Calculated properties

We ran WC on a slab cut parallel to the (100) plane of Pt₂Pd₃ (~8 Å thick ({211} of the parent cubic lattice)) and found that its vacuum work function is 5.27 eV.
When the Se(S) defect (site 4 of 5) in a sheet of Nb₂W₂MoS₁₀ (on 1 of 20 sublattice sites) is calculated with DFT-r2SCAN (remark: doubtful), the vacuum work function is 5.93 eV.
We ran DFT-r2SCAN on the (001) facet of PdNi₅ in P2/m, No. 10 (6.1 Å thick layer) and found that its vacuum work function is 4.82 eV.
When the (001) facet of krutaite (CuSe₂) (9.1 Å thick layer) is calculated with DFT-PBEsol, the vacuum work function is 5.08 eV.
When a (11-20) film of TiO (about 8 Å thick) is calculated with MS2, the vacuum work function is 3.96 eV.
We ran DFT-PBE on the (010) facet of MnP-type PdSi in Pnma, No. 62 (6.9 Å thick layer) and found that its vacuum work function is 4.61 eV.
When the (110) facet of TiAuAg₂ in P4/mmm, No. 123 (7.1 Å thick layer) is calculated with DFT-PBEsol, the vacuum work function is 4.56 eV.
When the (100) facet of LaRu₂As₂ in I4/mmm, No. 139 (4.2 Å thick layer) is calculated with DFT-r2SCAN, the vacuum work function is 3.93 eV.
We ran PW91 on the (110) facet of WMoGeSi₃ in P4mm, No. 99 (4.6 Å thick layer) and found that its vacuum work function is 4.39 eV.
When NiO (Fm-3m) is measured, the work function is 6.3 eV (photoemission spectroscopy). We ran optB86b-vdW on the (110) facet of rocksalt NiO (7.4 Å thick layer) (remark: not the ground state; doubtful) and found that its vacuum work function is 4.85 eV.
We ran DFT-PBEsol on the (100) facet of BaPtSi₃ in I4mm, No. 107 (4.4 Å thick layer) and found that its vacuum work function is 3.56 eV.
We ran DFT-PBE on the (101̄0) facet of InSn in P6₃/mmc, No. 194 (12.0 Å thick layer) and found that its vacuum work function is 3.93 eV.
We ran SCAN on a slab cut parallel to the (112̄0) plane of AlB₂ (roughly 8 Å in thickness, outermost Al sites occupied by Mg) and found that its vacuum work function is 4.29 eV.
We ran PBE+U on the (100) facet of Mg₃Zn₂O₅ in C2/m, No. 12 (12.9 Å thick layer) and found that its vacuum work function is 4.96 eV.
When a two-dimensional (2D) nanosheet of TaSnS₄ is calculated with DFT-PBEsol, the vacuum work function is 5.47 eV.
We ran DFT-PBEsol on the (010) facet of PdNiSi₂ in Pmmn, No. 59 (9.9 Å thick layer) and found that its vacuum work function is 4.82 eV.
We ran DFT-PBE on the (001) facet of Fe₂RhCo in Cmcm, No. 63 (8.3 Å thick layer) and found that its vacuum work function is 4.79 eV.
When the (110) facet of AlCu in P4/mmm, No. 123 (14.0 Å thick layer) is calculated with DFT-PBEsol, the vacuum work function is 4.52 eV.
We ran DFT-r2SCAN on the (110) facet of TiWRuCu in P4mm, No. 99 (6.6 Å thick layer) and found that its vacuum work function is 4.77 eV.
We ran DFT (LDA) on the (101̄0) facet of NiAs-type SnCu (3.5 Å thick layer) and found that its vacuum work function is 4.53 eV.
We ran DFT-r2SCAN on the (101̄0) facet of LaPd₂Zn in P6₃/mmc, No. 194 (11.4 Å thick layer) and found that its vacuum work function is 3.26 eV.
We ran DFT (LDA) on the (110) facet of TiAl in Pmmm, No. 47 (4.7 Å thick layer) and found that its vacuum work function is 4.25 eV.
When the (101̄0) facet of NiAs-type CrTe (3.5 Å thick layer) is calculated with DFT (LDA), the vacuum work function is 4.69 eV.
We ran DFT-PBEsol on the (100) facet of TaMnGe₄ in C2/m, No. 12 (4.1 Å thick layer) and found that its vacuum work function is 4.51 eV.
When a slab cut parallel to the (111) plane of Ir₂P (approximately 10 Å thick) is calculated with revPBE, the vacuum work function is 4.80 eV.
When the (101) facet of MnSn₂ in I4/mcm, No. 140 (6.2 Å thick layer) is calculated with DFT-PBE, the vacuum work function is 4.30 eV.
When a slab cut parallel to the (110) plane of NaBi (~12 Å thick ({100} of the parent cubic lattice), outermost Na replaced by Cd) is calculated with DFT-PBEsol, the vacuum work function is 4.42 eV.
We ran DFT-PBEsol on the (11-20) surface of NiPt in R-3m (8.0 Å film) and found that its vacuum work function is 5.08 eV.
We ran DFT (LDA) on a sheet of CdCl2-type CoCl2 in R-3m (4 layers) and found that its vacuum work function is 5.82 eV.
When the (11-20) surface of InGaNSb in R3m (9.7 Å film) is calculated with PBEsol+D3(BJ), the vacuum work function is 4.30 eV.
We ran DFT-PBEsol on a slab cut parallel to the (001) plane of MnSe (approximately 8 Å thick) (remark: not the ground state) and found that its vacuum work function is 4.36 eV.
In the lab, the (110) surface of Cu (Fm-3m) shows a work function of 4.48 eV (single crystal, (110) face, photoelectric yield). When the (110) facet of fcc Cu (6.3 Å thick layer) is calculated with DFT (LDA), the vacuum work function is 4.72 eV.